Benchmark for NaMn6(P3O10)(P2O7)2 (P21/m)

Volume
- experiment: 11.73 Å³/atom (293 K, diffraction)
- calculated, r2SCAN+U: 11.85 Å³/atom